How well do first-principles methods describe C6H9N3O5S (Cc)?

### Volume
| source | value | notes |
|---|---|---|
| r2SCAN+rVV10 | 9.6 Å³/atom | calculated |
| lab | 10.01 Å³/atom | 293 K, diffraction |